Computed values

compound; space group; case; measured; functional; result
tetragonal Ir3Ni2Si10; I4/mmm; -; -; PET-OMat-S (machine-learned potential); "shear modulus (Hill average) 37.89 GPa; Young's modulus (Hill average) 105.6 GPa; elastic constant C11 219.0 GPa; elastic constant C12 112.2 GPa; elastic constant C13 152.9 GPa; elastic constant C33 214.8 GPa"
zinc-blende gallium antimonide; -; -; shear modulus = 34.2 GPa (isotropic average of measured elastic constants), Young's modulus = 76 GPa (cubic, 298 K), C11 = 88.39 GPa (298 K, ultrasonic wave velocities), C12 = 40.23 GPa (single crystal, 300 K), C44 = 43.16 GPa (single crystal, 298 K), Poisson's ratio = 0.3 (sphalerite); DFT-PBEsol; "shear modulus (Hill average) 31.12 GPa; Young's modulus (Hill average) 77.76 GPa; elastic constant C11 81.02 GPa; elastic constant C12 37.02 GPa; elastic constant C44 39.27 GPa; Poisson's ratio (Hill average) 0.249"
orthorhombic Ga3AlP3Sb; Pmm2; at the lattice parameters of Ga3AlAs3Sb; -; DFT (LDA); "shear modulus (Hill average) 42.47 GPa; Young's modulus (Hill average) 100.4 GPa"
rhombohedral LaYAlGaO6; R3; -; -; DFT-PBE; "shear modulus (Hill average) 84.74 GPa; Young's modulus (Hill average) 215.3 GPa; elastic constant C11 309.9 GPa; elastic constant C12 129.6 GPa; elastic constant C13 74.43 GPa"
orthorhombic InGaSbAs; Pmm2; -; -; PET-MAD-S 1.6 (machine-learned potential); "shear modulus (Hill average) 27.97 GPa; Young's modulus (Hill average) 70.98 GPa; Poisson's ratio (Hill average) 0.269; Vickers hardness (empirical estimate) 4.223 GPa; longitudinal speed of sound in a polycrystal 3.999 km/s; transverse speed of sound in a polycrystal 2.249 km/s"
rhombohedral InGa3AlSb5; R3m; -; -; PET-OMAD-S+D3(BJ) (machine-learned potential); "shear modulus (Hill average) 24.34 GPa; Young's modulus (Hill average) 63.08 GPa; Poisson's ratio (Hill average) 0.296; Vickers hardness (empirical estimate) 3.675 GPa; longitudinal speed of sound in a polycrystal 3.894 km/s; transverse speed of sound in a polycrystal 2.096 km/s"
trigonal Ni2CuAl2; P3m1; -; -; EAM (force field); "shear modulus (Hill average) 16.96 GPa; Young's modulus (Hill average) 48.17 GPa; elastic constant C11 123.7 GPa; elastic constant C12 104.8 GPa; elastic constant C13 69.86 GPa; elastic constant C33 166.2 GPa"
cubic CsCdCl3; Pm-3m; -; -; r2SCAN+rVV10; "shear modulus (Hill average) 18.42 GPa; Young's modulus (Hill average) 47.72 GPa; elastic constant C11 70.69 GPa; elastic constant C12 22.93 GPa; elastic constant C44 15.47 GPa"